Calculated properties

HfTiN2 in Pmmn, +1.5% biaxial strain in the (001) plane; GGA-PBEsol; mean atomic volume 10.6 Å^3/atom
CsBiF4 in R-3m, at 6 GPa; LDA; directionally averaged hole effective mass (harmonic mean) 1.540 m₀
Ba2ZrTiO6 in P4/mmm, -1% uniaxial strain along [110]; GGA-PBEsol; mean atomic volume 13.5 Å^3/atom
TiWCP in R3m, +2.4% biaxial strain in the (10-10) plane; GGA-PBEsol; strain perpendicular to the (10-10) plane -1.618 %
Pd2InSb in Pmma, -1% biaxial strain in the (010) plane; GGA-PBEsol; electronic DOS in a window of about ±0.2 eV centered on the Fermi energy 0.436 states/eV per atom
ZrTi3Si4 in Cmc21, -3% biaxial strain in the (100) plane; GGA-PBE; mean atomic volume 15.1 Å^3/atom
Mg2PbZn3Te6 in P3m1; LDA (remark: doubtful: it includes the strain energy of another functional's geometry); enthalpy of formation -0.45 eV per atom
Ru4Ir3 in P3m1, -0.75% uniaxial strain along [11-20]; LDA; electronic DOS in a window of about ±0.4 eV centered on the Fermi energy 0.873 states/eV per atom
Sc2AlBiO6 in R3, R3 order with 25% unlike pairs; HSE03 (remark: doubtful: it includes the strain energy of another functional's geometry); energy difference ΔE with respect to the R3 arrangement having 100% dissimilar-atom pairs -34.07 meV atom⁻¹
Rh2Cu in I4/mcm, +1.5% biaxial strain in the (100) plane; GGA-PBE; mean atomic volume 13.9 Å^3/atom
Al5P4As in Imm2; WC (remark: doubtful); electron band mass 0.31 m₀
Re3MoTe8 in P-6m2; PET-OMat-S (machine-learned potential) (remark: doubtful: it includes the strain energy of another functional's geometry); enthalpy of formation 0.07 eV per atom
ZnHgTe2 in P-4m2, +0.5% biaxial strain in the (001) plane; LDA; energy relative to the unstrained structure 0.235 meV atom⁻¹; half-trace of the in-plane stress tensor (compression negative) 0.250 GPa
MnFe3 in P4/mmm, +1% biaxial strain in the (110) plane; rSCAN; electronic DOS in a window of about ±0.2 eV centered on the Fermi energy 0.993 states/eV per atom; avg. Fermi velocity v_F 3.170 10⁵ m/s; degree of spin polarisation around E_F -43.59 %; largest local spin magnetic moment μ_spin 3.099 μB
orthorhombic barium bromide, at 2 GPa; GGA-PBEsol; ε_s 9.2
Ti2Ga2SnGe in P4mm; GGA-PBEsol; lattice constant a 4.035 Å; lattice parameter c 6.483 Å; crystallographic density D_x 6.711 g/cm^3; ⟨d_NN⟩ 2.648 Å; shortest Ti–neighbor distance in the first coordination shell 2.729 Å; maximum first-shell Ti–neighbour separation r_max 2.871 Å
cubic BaNbO3; r²SCAN; Poisson's ratio ν_H in the Hill approximation 0.277; longitudinal acoustic velocity (polycrystalline average) 6.849 km s⁻¹; polycrystalline transverse sound velocity 3.801 km s⁻¹; elastic Debye temperature θ_D 525.7 K
Pt2GeSi in P21/m; GGA-PBE; average Pt-site bond length (10 nearest neighbors) 2.737 Å
Ti3Pd4NiSi8 in Pm, -0.5% uniaxial strain along [100]; GGA-PBE; maximum first-shell Si–neighbour separation r_max 3.013 Å; average transverse strain 0.200 %
Pb2Hf2N3F3 in Pmmm, at 4 GPa; r2SCAN+rVV10; mean atomic volume 14.2 Å^3/atom
SnSiO4 in Cmmm, -0.5% uniaxial strain along [100]; LDA; energy relative to the unstrained structure 0.361 meV atom⁻¹; uniaxial stress (tension positive) -2.134 GPa
Tl6NbAsSe8 in P-43m, -3% biaxial strain in the (001) plane; PET-OMAD-S (machine-learned potential); energy relative to the unstrained structure 7.518 meV atom⁻¹; half-trace of the in-plane stress tensor (compression negative) -1.503 GPa
lead selenide in Cmcm; LDA; mean atomic volume 26.6 Å^3/atom; vs experiment: PbSe (Fm-3m): volume = 28.45 Å³/atom (120 K, diffraction)
ScGaP2 in P3m1; GGA-PBEsol (remark: without LO-TO splitting); highest Γ-point phonon frequency 383 cm^-1
α-quartz germanium dioxide in P3121; SevenNet-l3i5 (machine-learned potential); enthalpy of formation -1.61 eV per atom; vs experiment: formation enthalpy = -131.7 kcal/mol (quartz type)
CoW3 in Fm-3m; GGA-PBE (remark: doubtful: it includes the strain energy of another functional's geometry); enthalpy of formation 0.29 eV per atom
Bi2RuFeO6 in R3, +2% biaxial strain in the (0001) plane; GGA-PBE; theoretical energy gap 0.00 eV
TiVSi2 in Pmm2; LDA; enthalpy of formation -0.48 eV per atom
Mn2FePd3 in Cmmm, +5.4% shear strain between [100] and [001]; LDA; net spin moment 1.77 μB per atom
palladium monosilicide in Pm-3m, at 1.5 GPa; PET-OMat-S (machine-learned potential); mean atomic volume 14.1 Å^3/atom; vs experiment: PdSi (Pnma) at ambient pressure: volume = 14.65 Å³/atom (diffraction)
MgZn3S4 in P-43m, -0.5% biaxial strain in the (111) plane; PET-MAD-S 1.6 (machine-learned potential); energy relative to the unstrained structure 0.405 meV atom⁻¹; half-trace of the in-plane stress tensor (compression negative) -0.674 GPa
NbMnCo3Cu3 in P-4m2; GGA-PBEsol; net spin moment 0.63 μB per atom